Ba2AsI (R-3m, #166) | PET-OMAD-S (machine-learned potential) | formation energy -1.5 eV/atom
CaAuCu (Imm2, #44) | PET-OMAD-S (machine-learned potential) | lowest optical phonon at the zone centre (negative if imaginary) 64.53 cm⁻¹
Pt6MgAl (Fm-3m, #225) | r2SCAN meta-GGA | density of states within about 0.2 eV of the Fermi level 0.695 states/eV per atom
In3Al2N4As (R3m), -1% biaxial strain in the (10-10) plane | HSE06 hybrid DFT | volume 15 Å³/atom
ZrTi2S3H3Br3 (Cm, #8) | rVV10 | formation energy -1.2 eV/atom
LuSc3N4 (P-43m) | r²SCAN-L (remark: doubtful) | electron effective mass 0.84 m_e
β1-Cu3Al (Fm-3m, #225) | DFT (PBEsol) | formation energy -0.2 eV/atom [observed: Cu3Al (phase not stated): formation enthalpy -16.8 kcal/mol, or -0.182 eV/atom (298 K)]
AgAu2Cu2 (C2/m, #12) | HSE06 hybrid DFT | computed band gap 0.0 eV
herzenbergite (tin monosulfide), under biaxial strain of -1% in the (100) plane | DFT (PBEsol) (remark: doubtful: it relaxed to a cell whose proportions differ from the given one's by over 8%) | lowest optical phonon at the zone centre (negative if imaginary) 35.93 cm⁻¹ | mean lattice thermal conductivity at 300 K 2.130 W/(m K) | mean lattice thermal conductivity at 300 K with a single isotope of each element 2.162 W/(m K) [observed: unstrained SnS (Pnma): thermal conductivity 2.42 W/(m K) (single crystal, 300 K, light flash and DSC)]
Hf2TiVN2 (Pm) | DFT (PBEsol) | longitudinal speed of sound in a polycrystal 5.971 km/s | transverse speed of sound in a polycrystal 3.369 km/s | elastic Debye temperature 474.1 K
MnNiO2 (Cmmm), on the lattice of MgNiO2 | SevenNet-0 (machine-learned potential) | highest zone-centre vibration of the computed cell 399.4 cm⁻¹
CaMoAsO6 (P312, #149) | HSE06 hybrid DFT | volume 12 Å³/atom